Simulation summary

We ran MS-PBEl on monoclinic TaZrSi2 in P21/m, #11 and found that its volume is 16.3 Å³/atom. When trigonal Nb2Ta3TiC6 in P3m1, #156 is calculated with r2SCAN meta-GGA, the formation energy is -0.79 eV/atom. When Au2AgAl in Cmmm is calculated with DFT (PBEsol), the density of states within about 0.2 eV of the Fermi level is 0.267 states/eV per atom, the mean Fermi velocity is 10.48 10⁵ m/s, the shear modulus (Hill average) is 24.88 GPa, the Young's modulus (Hill average) is 70.55 GPa, the Drude plasma energy (mean over directions) is 7.577 eV and the resistivity times mean free path, ρλ (mean over directions) is 9.907 10⁻¹⁶ Ω m². When orthorhombic In2GaZnAu4Ba2 in C222, #21 (+2% (001) biaxial strain, out-of-plane dimension fixed) is calculated with DFT-LDA, the density of states within about 0.2 eV of the Fermi level is 0.575 states/eV per atom. When TiRuPtAl in P4mm is calculated with r2SCAN meta-GGA, the elastic Debye temperature is 400.4 K. When rhombohedral CaHOF in R3m, #160 (under biaxial strain of -0.8% in the (0001) plane) is calculated with vdW-DF3-opt2, the volume is 13.4 Å³/atom. We ran PET-OMat-S (machine-learned potential) on BeOsSn in I4mm and found that its bulk modulus is 143 GPa. When alpha-PtTi is calculated with vdW-DF3-opt1, the volume is 15.2 Å³/atom. Experiment gives PtTi (Pm-3m) a volume of 16.26 Å³/atom (diffraction). We ran HSE06 hybrid DFT on beta-beryllium monoxide (uniaxial [001] strain of +1%, laterally clamped) and found that its calculated smallest direct gap is 9.040 eV. As measured, unstrained BeO (wurtzite, P63mc) has a band gap of 10.63 eV (77 K, direct). We ran r2SCAN meta-GGA on rhombohedral BaBiO3 in R-3 and found that its formation energy is -1.99 eV/atom. When orthorhombic GaTiSi in Cmcm, #63 (uniaxial [010] strain of +1.6%, laterally clamped) is calculated with DFT (PBEsol), the lowest optical phonon at the zone centre (negative if imaginary) is 103.9 cm⁻¹. When Ga2AlN2As in P3m1 (at 4 GPa) is calculated with PET-MAD-S 1.6 (machine-learned potential) (remark: without LO-TO splitting), the highest zone-center phonon frequency is 734 cm-1. When LaPbO2Br in I4mm (-1% biaxial strain in the (001) plane) is calculated with r²SCANh, the calculated band gap is 4.16 eV. When orthorhombic La2SSe2 in Immm, #71 is calculated with DFT (PBEsol), the bulk modulus is 45 GPa. We ran r2SCAN meta-GGA on hexagonal CaCsCO3F in P-6m2, #187 (at the lattice parameters of CsPbCO3F) and found that its mean distance to the nearest neighbour is 1.891 Å and its mean distance from the Ca site to its 8 nearest neighbours is 2.664 Å. We ran DFT (PBEsol) on MgMoRuIr in F-43m (remark: without LO-TO splitting) and found that its highest zone-center phonon frequency is 344 cm-1. We ran HSE06 hybrid DFT on orthorhombic ZnNiRuSc in Pmmm, #47 and found that its density of states within about 0.2 eV of the Fermi level is 0.310 states/eV per atom and its mean Fermi velocity is 6.399 10⁵ m/s. When rhombohedral WNb3S8 in R-3m, #166 is calculated with BEEF-vdW (remark: doubtful: the cell and its end members may not have kept one structure), the energy of mixing from NbS2 and WS2 in the R-3m structure is 6.523 meV/atom. When tetragonal SnNbTiHf in P4mm, #99 is calculated with r2SCAN meta-GGA, the density of states within about 0.2 eV of the Fermi level is 0.645 states/eV per atom, the mean Fermi velocity is 3.966 10⁵ m/s, the Drude plasma energy (mean over directions) is 3.877 eV, the Drude plasma energy (in the basal plane) is 3.955 eV, the Drude plasma energy (along c) is 3.716 eV and the resistivity times mean free path, ρλ (mean over directions) is 14.36 10⁻¹⁶ Ω m². We ran PET-OMat-S (machine-learned potential) on tetragonal Ta2Hf2CN3 in P4mm, #99 (remark: without LO-TO splitting) and found that its highest zone-center phonon frequency is 638 cm-1. When monoclinic ordered Ca2SiSe3.5S0.5 in Pm, #6 (+1.6% (100) biaxial strain, out-of-plane dimension fixed) is calculated with TASK, the calculated smallest direct gap is 3.681 eV. We ran HSE06 hybrid DFT on tetragonal PtIrW2 in I4/mmm, #139 and found that its calculated band gap is 0.00 eV. When rhombohedral B3Al4P3As4 in R3m, #160 is calculated with r2SCAN meta-GGA, the formation energy is -0.24 eV/atom. When antiperovskite SnCa3O (under biaxial strain of -0.75% in the (111) plane) is calculated with B1WC, the calculated band gap is 0.55 eV.